DFT results

Q: What does PBEsol give for RhAl3 (space group Pm-3m, #221) (-1% [111] uniaxial strain)?
A: The volume is 14.2 Å³/atom.

Q: What does PET-MAD-S 1.6+D3(BJ) (machine-learned potential) give for Si2N2O (space group Cmc2_1, #36) (under uniaxial strain of +2% in the [100] direction, other dimensions fixed) (remark: without LO-TO splitting)?
A: The top optical phonon is 1029 cm-1.

Q: What does LDA give for stishovite (SiO2) (+2.25% shear deformation between [001] and [110])?
A: The mean distance to the nearest neighbour is 1.755 Å, the shortest distance from O to its first shell of neighbours is 1.748 Å and the longest distance from O to its first shell of neighbours is 1.802 Å.

Task: estimate the PBEsol result for Cu2WO4 (space group Fd-3m, #227).
Answer: volume 11.3 Å³/atom
Experiment gives Cu2WO4 (P1) a volume of 12.58 Å³/atom (diffraction).

Task: estimate the rigid-ion Morse (force field) result for ordered Mg0.5Zn0.5O (space group R3m, #160) ((0001) biaxial strain, ε = +1.2%).
Answer: energy relative to the unstrained cell 2.457 meV/atom and mean in-plane stress, positive in tension 2.730 GPa

Q: What does PBE give for K6IrCrF12 (space group R-3m, #166) (at 8 gigapascals)?
A: The volume is 15.5 Å³/atom.

Task: estimate the r2SCAN result for rocksalt HfN (-1.5% biaxial strain in (001), no Poisson relaxation).
Answer: density of states within about 0.2 eV of the Fermi level 0.282 states/eV per atom and mean Fermi velocity 11.46 10⁵ m/s

Task: estimate the r2SCAN result for CsCl-type HgMn (space group Pm-3m, #221).
Answer: net moment 0.00 μB/atom

Q: What does GLLB-SC give for Ca2OF2 (space group Cmmm, #65) (at 3 gigapascals)?
A: The mean electron mass is 0.69 m_e.

Task: estimate the MACE-MPA-0 (machine-learned potential) result for InTaN2O (space group C2/m, #12) (remark: without LO-TO splitting).
Answer: top optical phonon 806 cm-1

Task: estimate the r2SCAN result for CeCuSn (space group P6_3mc, #186) (remark: doubtful: it includes the strain energy of another functional's geometry).
Answer: energy of formation -0.52 eV/atom

Q: What does PBE give for HfTaNb2C4 (space group Cmmm, #65) (at 3 gigapascals)?
A: The density of states within about 0.2 eV of the Fermi level is 0.328 states/eV per atom.

Task: estimate the PBEsol result for NbMo (space group Cmmm, #65).
Answer: density of states within about 0.2 eV of the Fermi level 0.636 states/eV per atom and mean Fermi velocity 7.541 10⁵ m/s

Task: estimate the PBEsol result for wurtzite CdS.
Answer: lowest optical phonon at the zone centre (negative if imaginary) 44.13 cm⁻¹

Task: estimate the MACE-MPA-0 (machine-learned potential) result for Y2Ge2O5 (space group P-3m1, #164) (remark: doubtful: it includes the strain energy of another functional's geometry).
Answer: energy of formation -2.26 eV/atom

Q: What does WC give for ScInN2 (space group R-3m) (-1.2% biaxial strain in the (0001) plane)?
A: The volume is 11.8 Å³/atom.

Task: estimate the MACE-MPA-0 (machine-learned potential) result for Fe9PtSn2 (space group Cmmm, #65) (+2.4% [100] uniaxial strain).
Answer: energy relative to the unstrained cell 3.623 meV/atom and uniaxial stress, positive in tension 3.274 GPa

Task: estimate the rSCAN result for NiMoAl10 (space group P312, #149) ((0001) biaxial strain, ε = -0.5%).
Answer: density of states within about 0.4 eV of the Fermi level 0.473 states/eV per atom

Q: What does PBE give for In2GeSiO7 (space group Cm, #8) (remark: doubtful)?
A: The hole mass (harmonic mean over directions) is 1.734 m_e.

Task: estimate the r2SCAN result for Ni3Ag2CuSn2 (space group Pmm2, #25).
Answer: calculated band gap 0.00 eV

Task: estimate the PBEsol result for a 2D form of HfZrSnS6 (both in-plane lattice constants changed by +2.4%).
Answer: ionization energy 6.81 eV

Q: What does PBEsol give for SiC3 (space group Imm2) (+1% uniaxial strain along [100])?
A: The hole mass (harmonic mean over directions) is 0.535 m_e, the energy relative to the unstrained cell is 1.515 meV/atom and the uniaxial stress, positive in tension is 6.108 GPa.

Q: What does rSCAN give for LiAlSe2 (space group Pna21) (remark: doubtful: it includes the strain energy of another functional's geometry)?
A: The energy of formation is -1.27 eV/atom.

Task: estimate the PBE result for ordered Ge0.5Si0.5O2 (space group P2_1, #4).
Answer: volume 14.2 Å³/atom

Q: What does PBEsol give for CdCuO2 (space group P-4m2, #115)?
A: The density of states within about 0.2 eV of the Fermi level is 0.246 states/eV per atom, the mean Fermi velocity is 4.798 10⁵ m/s, the shear modulus (Hill average) is 30.91 GPa, the Young's modulus (Hill average) is 85.94 GPa, the elastic constant C11 is 261.0 GPa and the elastic constant C12 is 213.1 GPa.

Q: What does r2SCAN+rVV10 give for A15 Nb3Au (remark: doubtful: the average over energy may be far from the value at the Fermi level itself, and can even change the other way)?
A: The density of states within about 0.2 eV of the Fermi level is 1.404 states/eV per atom.

Q: What does PBE give for Mn4O3S3 (space group R32, #155) ((0001) biaxial strain, ε = +3%)?
A: The net moment is 0.00 μB/atom.

Task: estimate the r2SCAN result for cubic CaZrO3 (space group Pm-3m).
Answer: volume 13.9 Å³/atom
When it is measured, the volume is 12.99 Å³/atom (diffraction).

Task: estimate the revPBE result for half-Heusler TiCoSb (space group F-43m, #216) (-3% biaxial strain in (111), no Poisson relaxation).
Answer: calculated band gap 1.05 eV

Task: estimate the PET-OMAD-S+D3(BJ) (machine-learned potential) result for InGaAl4N6 (space group Cm, #8).
Answer: volume 11.2 Å³/atom

Q: What does PBE give for ZnNiCo4S8 (space group F-43m, #216)?
A: The volume is 15.2 Å³/atom.

Task: estimate the LDA result for CuInAsCl (space group I2_12_12_1, #24) (remark: doubtful).
Answer: density of states within about 0.2 eV of the Fermi level 0.022 states/eV per atom